LDA gives AgAuS (Cmcm) a calculated Eg^dir of 0.239 eV.
HSE06@PBE gives AsPN2Cl4 (Cm) (+3% uniaxial strain along [010]) a calculated Eg^dir of 4.425 eV.
HSE06@PBE gives BaPbHf2O6 (Pmm2) a calculated Eg^dir of 4.988 eV.
GLLB-SC predicts that SnSiO4 (Pmma) (at 4.5 GPa) has a calculated Eg^dir of 5.600 eV.
r2SCAN+D3(BJ) predicts that Ga2In2SSe3 (P3m1) (at 2 GPa) has a calculated Eg^dir of 1.049 eV.
In experiments on unstrained AlN (2H, P63mc), the band gap is 6.2 eV (300 K). GW (G0W0@PBE) gives wurtzite AlN (+0.8% biaxial strain in the (11-20) plane) a calculated Eg^dir of 5.699 eV.
Experiment gives unstrained ZnSe (F-43m) a band gap of 2.8 eV (bulk). PBEsol gives zinc-blende ZnSe (F-43m) (+1% biaxial strain in the (001) plane) a calculated Eg^dir of 1.148 eV.
Experimentally, GaP0.5As0.5 (alloy, F-43m) has a smallest direct gap of 2.04 eV (polycrystal, 1e+17 carriers per cm³, 300 K, electroreflectance). PBE gives Ga2PAs (P3m1) a calculated Eg^dir of 0.904 eV.
As measured, HgS (hexagonal, P3121) has a band gap of 2.0 eV (300 K). HSE06 gives HgS (P63mc) a calculated Eg^dir of 0.435 eV.
HSE06@PBE gives Ba3SSe2 (P-6m2) a calculated Eg^dir of 3.149 eV.
HSE06@PBE predicts that CdAu4Cs2S4 (Ibam) has a calculated Eg^dir of 3.099 eV.
HSE06@PBE predicts that a sheet of Hf2ZrS4Se2 (+3.2% uniaxial strain along a shortest lattice vector, other dimensions held) has a calculated Eg^dir of 2.276 eV.
LDA gives Al2ScGaO6 (R3) (+1% biaxial strain in the (0001) plane) a calculated Eg^dir of 4.269 eV.
PBE0@PBE predicts that Al2MgO4 (Imma) (+1.2% biaxial strain in the (010) plane) has a calculated Eg^dir of 6.906 eV.
LDA gives RbCsH2 (R-3m) a calculated Eg^dir of 2.101 eV.
Experiment gives GaAlO3 (alloy, R-3c) a band gap of 6.45 eV (film, XPS energy-loss onset). PBE0@PBE gives GaAlO3 (R-3) (at 12 GPa) a calculated Eg^dir of 6.883 eV.
Measurements on unstrained InGaP2 (alloy, F-43m) find a band gap of 1.9 eV (295 K). PBE gives InGaP2 (P3m1) (-0.8% biaxial strain in the (0001) plane) a calculated Eg^dir of 0.745 eV.
optB88-vdW gives Zn2Cd3S3Se2 (Cm) (+0.75% uniaxial strain along [001]) a calculated Eg^dir of 0.905 eV.
Experiment gives unstrained CuScO2 (3-layer polytype, R-3m) an optical gap of 3.88 eV (powder, UV-vis absorption spectra). B3LYP predicts that hexagonal delafossite CuScO2 (+2.4% biaxial strain in the (10-10) plane, other dimensions held) has a calculated Eg^dir of 4.132 eV.
HSE06@PBE predicts that Sn3GeO4 (C2/m) has a calculated Eg^dir of 1.084 eV.
HSEsol predicts that Ag2ZnO4 (I41/a) has a calculated Eg^dir of 2.250 eV.
In the lab, unstrained AlAs (F-43m) shows a smallest direct gap of 3.02 eV (300 K). HSE06 predicts that AlAs (P63mc) (on the lattice of AlP) has a calculated Eg^dir of 2.949 eV.
HSE06 predicts that AlInScYO6 (R3) has a calculated Eg^dir of 5.461 eV.
PBEsol gives Ta2LiNaO6 (Cmmm) a calculated Eg^dir of 2.753 eV.
PBEsol predicts that TiSiO4 (Cmmm) has a calculated Eg^dir of 1.087 eV.
PBEsol gives Hf3Si3N8 (R3) a calculated Eg^dir of 2.721 eV.
revPBE gives Pb4SSeTe2 (P3m1) a calculated Eg^dir of 0.968 eV.
GLLB-SC predicts that a sheet of PtZrS4 has a calculated Eg^dir of 1.703 eV.
LDA gives ZnCd2S2Se (I-4m2) (-1% biaxial strain in the (001) plane) a calculated Eg^dir of 1.069 eV.
vdW-DF-cx predicts that PbC2O4 (P-1) has a calculated Eg^dir of 2.730 eV.
Experiment gives GaAl3O6 (alloy, R-3c) a band gap of 7.88 eV (film, XPS energy-loss onset). HSE06@PBE predicts that GaAl3O6 (Cm) (-4.5% biaxial strain in the (010) plane, other dimensions held) has a calculated Eg^dir of 6.724 eV.
Experiment gives Zn0.75Mg0.25S (alloy, P63mc) a band gap of 3.95 eV (film, 300 K, optical transmission). HSE06@PBE gives MgZn3S4 (Pm) (+2.4% uniaxial strain along [010], other dimensions held) a calculated Eg^dir of 3.447 eV.